Simulation summary

r2SCAN meta-GGA run on Pd2Au3NiIn3 in P-62m, at 5 GPa finished: cell parameter a = 7.604 Å, unit-cell edge length c = 3.000 Å, D_calc = 13.34 g/cm3, avg. NN distance r_NN = 2.713 Å, average distance from the Ni site to its 11 nearest neighbors = 2.736 Å
r2SCAN meta-GGA run on Sn3Ge7Si2 in Cm finished: cell parameter a = 15.43 Å, b = 4.108 Å, unit-cell edge length c = 9.882 Å, D_calc = 5.078 g/cm3, avg. NN distance r_NN = 2.488 Å, β (conventional cell) = 105.9 deg
r2SCAN meta-GGA run on TiWPt2Al4 in Pmm2, -3% biaxial strain in the (001) plane finished: cell parameter a = 3.747 Å, b = 3.896 Å, unit-cell edge length c = 8.020 Å, D_calc = 10.35 g/cm3, avg. NN distance r_NN = 2.645 Å, shortest Pt–neighbor distance in the first coordination shell = 2.596 Å
r2SCAN meta-GGA run on RuMn₅ in Amm2, No. 38 finished: cell parameter a = 4.012 Å, b = 2.534 Å, unit-cell edge length c = 12.97 Å, D_calc = 9.465 g/cm3, avg. NN distance r_NN = 2.441 Å
r2SCAN meta-GGA run on NbTe₄ (niobium tetratelluride) in P4/mcc, No. 124, uniaxially strained by +0.75% along [001] finished: cell parameter a = 6.590 Å, unit-cell edge length c = 6.991 Å, D_calc = 6.599 g/cm3, avg. NN distance r_NN = 2.904 Å, shortest Te–neighbor distance in the first coordination shell = 2.904 Å, distance from tellurium to the furthest atom in its first coordination sphere = 2.968 Å [experiment: unstrained NbTe4 (tetragonal, P4/mcc): a = 6.496, c = 6.823 Å (subcell of a 2a x 2b x 3c supercell)]
DFT (PBEsol) run on InMn2Rh3 in P4/mmm, +0.8% uniaxial strain along [001] finished: cell parameter a = 3.042 Å, unit-cell edge length c = 9.290 Å, D_calc = 10.30 g/cm3, avg. NN distance r_NN = 2.623 Å, shortest In–neighbor distance in the first coordination shell = 2.760 Å, distance from indium to the furthest atom in its first coordination sphere = 3.178 Å
DFT (PBEsol) run on Ga₄CuCo₅ in P4/mmm, No. 123 finished: cell parameter a = 2.855 Å, unit-cell edge length c = 14.07 Å, D_calc = 9.223 g/cm3, avg. NN distance r_NN = 2.446 Å
r2SCAN meta-GGA run on Cd5HgO6 in C2/m, +0.8% biaxial strain in the (001) plane finished: cell parameter a = 5.874 Å, b = 10.15 Å, unit-cell edge length c = 5.785 Å, D_calc = 8.798 g/cm3, avg. NN distance r_NN = 2.346 Å, shortest Cd–neighbor distance in the first coordination shell = 2.313 Å
r2SCAN meta-GGA run on Nb₂ScLuSi₂ in Ima2, No. 46 finished: cell parameter a = 7.532 Å, b = 8.173 Å, unit-cell edge length c = 14.89 Å, D_calc = 6.695 g/cm3, avg. NN distance r_NN = 2.763 Å
r2SCAN meta-GGA run on Ti₂Al₂O₇ in C2/c, No. 15, uniaxially strained by +1.5% along [001] finished: cell parameter a = 6.847 Å, b = 7.876 Å, unit-cell edge length c = 10.42 Å, D_calc = 3.299 g/cm3, avg. NN distance r_NN = 1.789 Å, shortest O–neighbor distance in the first coordination shell = 1.759 Å
HSE06 hybrid DFT run on Sc₂Te₃ (scandium(III) telluride) in Fddd, No. 70, +0.5% isotropic strain within the (100) plane finished: cell parameter a = 8.277 Å, b = 11.77 Å, unit-cell edge length c = 24.90 Å, D_calc = 5.176 g/cm3, avg. NN distance r_NN = 2.904 Å, shortest Te–neighbor distance in the first coordination shell = 2.900 Å [experiment: Sc2Te3 (Fddd): a = 8.222, b = 11.629, c = 24.608 Å (298 K, diffraction, on the paper's own axes); unstrained Sc2Te3 (hexagonal): density 5.29 g/cm³ (298 K)]
r2SCAN meta-GGA run on Sn₄AuAg₂ in R3̄m, No. 166, P = 2.5 GPa finished: cell parameter a = 4.433 Å, unit-cell edge length c = 28.80 Å, D_calc = 9.020 g/cm3, avg. NN distance r_NN = 2.806 Å, average distance from the Ag site to its 8 nearest neighbors = 2.884 Å
r2SCAN meta-GGA run on Ga₂NiCuZr₈ in P422, No. 89 finished: cell parameter a = 6.665 Å, unit-cell edge length c = 5.289 Å, D_calc = 7.007 g/cm3, avg. NN distance r_NN = 2.745 Å
r2SCAN meta-GGA run on SbAuF₆ in Fm3̄m, No. 225 finished: cell parameter a = 8.701 Å, D_calc = 4.362 g/cm3, avg. NN distance r_NN = 1.974 Å
r2SCAN meta-GGA run on WVCN in P3m1, No. 156, uniaxially strained by +1.6% along [11̄00] finished: cell parameter a = 2.983 Å, unit-cell edge length c = 10.22 Å, D_calc = 11.09 g/cm3, avg. NN distance r_NN = 2.088 Å, shortest V–neighbor distance in the first coordination shell = 2.016 Å, distance from vanadium to the furthest atom in its first coordination sphere = 2.205 Å
DFT (PBEsol) run on WFe3Ni4 in I4/mmm, at 8 GPa finished: cell parameter a = 3.456 Å, unit-cell edge length c = 14.42 Å, D_calc = 11.30 g/cm3, avg. NN distance r_NN = 2.444 Å, shortest W–neighbor distance in the first coordination shell = 2.444 Å, distance from tungsten to the furthest atom in its first coordination sphere = 2.528 Å
r2SCAN meta-GGA run on Sc₂Y₅LaO₁₂ in P1, No. 1, P = 6 GPa finished: cell parameter a = 6.524 Å, b = 6.523 Å, unit-cell edge length c = 6.589 Å, D_calc = 5.137 g/cm3, avg. NN distance r_NN = 2.138 Å, shortest Y–neighbor distance in the first coordination shell = 2.188 Å
HSE06 hybrid DFT run on NiCs₂BrCl₅ in I4mm, No. 107, +2.4% isotropic strain within the (001) plane finished: cell parameter a = 7.644 Å, unit-cell edge length c = 10.05 Å, D_calc = 3.291 g/cm3, avg. NN distance r_NN = 2.573 Å, shortest Br–neighbor distance in the first coordination shell = 2.379 Å, distance from bromine to the furthest atom in its first coordination sphere = 2.379 Å
r2SCAN meta-GGA run on GaCoY₃S₇ in P6₃, No. 173, magnetic ordering: ferromagnetic finished: cell parameter a = 9.603 Å, unit-cell edge length c = 6.153 Å, D_calc = 4.189 g/cm3, avg. NN distance r_NN = 2.428 Å [experiment: GaCoY3S7 (P63): a = 9.547 Å (powder XRD)]
r2SCAN meta-GGA run on BaNb₂O₆ (barium metaniobate) in Pmma, No. 51, +2.4% isotropic strain within the (001) plane finished: cell parameter a = 10.76 Å, b = 4.017 Å, unit-cell edge length c = 6.056 Å, D_calc = 5.319 g/cm3, avg. NN distance r_NN = 2.060 Å, shortest Ba–neighbor distance in the first coordination shell = 2.836 Å [experiment: unstrained BaNb2O6 (orthorhombic): density 5.44 g/cm³ (298 K)]
DFT (PBEsol) run on Pt₂Ni₃Fe₄ in Imm2, No. 44 finished: cell parameter a = 3.560 Å, b = 7.792 Å, unit-cell edge length c = 7.780 Å, D_calc = 12.15 g/cm3, avg. NN distance r_NN = 2.505 Å
DFT (PBEsol) run on Co₆PdPt₅ in Immm, No. 71 finished: cell parameter a = 3.752 Å, b = 7.333 Å, unit-cell edge length c = 11.26 Å, D_calc = 15.39 g/cm3, avg. NN distance r_NN = 2.618 Å, shortest Pd–neighbor distance in the first coordination shell = 2.623 Å
r2SCAN meta-GGA run on WIn₆O₁₂ in R3̄, No. 148 finished: cell parameter a = 9.536 Å, unit-cell edge length c = 8.972 Å, D_calc = 7.506 g/cm3, avg. NN distance r_NN = 2.024 Å, shortest W–neighbor distance in the first coordination shell = 1.933 Å, distance from tungsten to the furthest atom in its first coordination sphere = 1.933 Å [experiment: a = 9.472, c = 8.939 Å (diffraction)]
r2SCAN meta-GGA run on MgHg5SeTe5 in P3m1, -2.25% uniaxial strain along [1-100] finished: cell parameter a = 4.523 Å, unit-cell edge length c = 22.53 Å, D_calc = 7.139 g/cm3, avg. NN distance r_NN = 2.788 Å, shortest Mg–neighbor distance in the first coordination shell = 2.676 Å, distance from magnesium to the furthest atom in its first coordination sphere = 2.811 Å
r2SCAN meta-GGA run on CaMg2Ir in Cmcm, -1% biaxial strain in the (001) plane finished: cell parameter a = 4.201 Å, b = 10.28 Å, unit-cell edge length c = 8.068 Å, D_calc = 5.355 g/cm3, avg. NN distance r_NN = 2.771 Å, shortest Ir–neighbor distance in the first coordination shell = 2.698 Å
HSE06+D3 run on C2H6Zn in P21/c finished: cell parameter a = 7.211 Å, b = 7.391 Å, unit-cell edge length c = 7.862 Å, D_calc = 1.766 g/cm3, avg. NN distance r_NN = 1.187 Å, β (conventional cell) = 121.1 deg
r2SCAN meta-GGA run on In7N2PAs4 in Imm2 finished: cell parameter a = 4.091 Å, b = 4.092 Å, unit-cell edge length c = 39.80 Å, D_calc = 5.793 g/cm3, avg. NN distance r_NN = 2.455 Å, shortest As–neighbor distance in the first coordination shell = 2.595 Å
r2SCAN meta-GGA run on Sc₂Y₃SiTe₅ in C2/m, No. 12, +0.8% isotropic strain within the (010) plane finished: cell parameter a = 13.65 Å, b = 5.983 Å, unit-cell edge length c = 8.558 Å, D_calc = 5.134 g/cm3, avg. NN distance r_NN = 2.911 Å, shortest Si–neighbor distance in the first coordination shell = 2.763 Å
r2SCAN meta-GGA run on GaPd₆Zr in Cmmm, No. 65, ordered P4/mmm structure finished: cell parameter a = 5.611 Å, b = 5.613 Å, unit-cell edge length c = 7.795 Å, D_calc = 10.81 g/cm3, avg. NN distance r_NN = 2.763 Å
DFT (PBEsol) run on SnFeAg₂S₄ in Fmm2, No. 42, -2% isotropic strain within the (001) plane finished: cell parameter a = 7.604 Å, b = 7.605 Å, unit-cell edge length c = 11.90 Å, D_calc = 5.004 g/cm3, avg. NN distance r_NN = 2.327 Å, shortest Fe–neighbor distance in the first coordination shell = 2.237 Å [experiment: unstrained SnFeAg2S4 (hocartite, I-42m): density 4.77 g/cm³ (calculated for ideal formula, X-ray cell)]
r2SCAN meta-GGA run on V₆Ti₂C₄AsP₃ in Cm, No. 8 finished: cell parameter a = 22.82 Å, b = 3.102 Å, unit-cell edge length c = 5.377 Å, D_calc = 5.543 g/cm3, avg. NN distance r_NN = 2.167 Å, β (conventional cell) = 103.6 deg
HSE06 hybrid DFT run on GaAl2P3 in Cc finished: cell parameter a = 6.696 Å, b = 11.60 Å, unit-cell edge length c = 6.697 Å, D_calc = 2.933 g/cm3, avg. NN distance r_NN = 2.367 Å, β (conventional cell) = 109.5 deg